Calculated properties

Nb4S3Se4Te (Cm, No. 8) by MACE-MPA-0 (machine-learned potential) (remark: doubtful: it includes the strain energy of another functional's geometry) -> formation energy per atom -0.87 eV/atom
PbGeS3 (P21/c), sheet, 2 layers by HSE06@PBE -> E_vac − E_CBM 3.71 eV
rutile titanium dioxide (P42/mnm, No. 136), (110) surface plane, film thickness 13.0 Å by PBEsol -> surface energy γ 0.53 J/m2 [expt.: TiO2 (rutile, P42/mnm): mean surface energy 2.2 J/m² (surface enthalpy)]
InAl4Sb5 (indium aluminum antimonide) (Cm, No. 8), Si at the Sb position (site 2 of 5), substituted fraction x = 1/15 by SevenNet-0 (machine-learned potential) -> substitutional energy 0.76 eV
Ga2AlP3 (gallium aluminum phosphide) (Cm, No. 8), Te at the P position (next to 1 Al and 3 Ga), substituted fraction x = 1/15 by PBE -> a 6.796 Å, lattice parameter b 11.79 Å, unit-cell parameter c 3.925 Å, ⟨d_NN⟩ (dopant site, 4-fold coordination) 2.696 Å, change in cell volume per atom 2.385 %
NiFe (Pmmn) by PET-OMat-S (machine-learned potential) -> mean atomic volume 11.2 Å^3/atom [expt.: NiFe (P4/mmm): volume 11.49 Å³/atom (diffraction)]
R-niobium pentoxide, (110) surface plane, film thickness 11.0 Å by PBE -> ionization potential (IP) 6.64 eV [expt.: Nb2O5 (phase not stated): ionisation energy 7.79 eV]
SSe3Sn2 (Pm, No. 6), nanosheet, N = 2 layers by PBE+D3 (remark: doubtful) -> E_vac − E_CBM 5.72 eV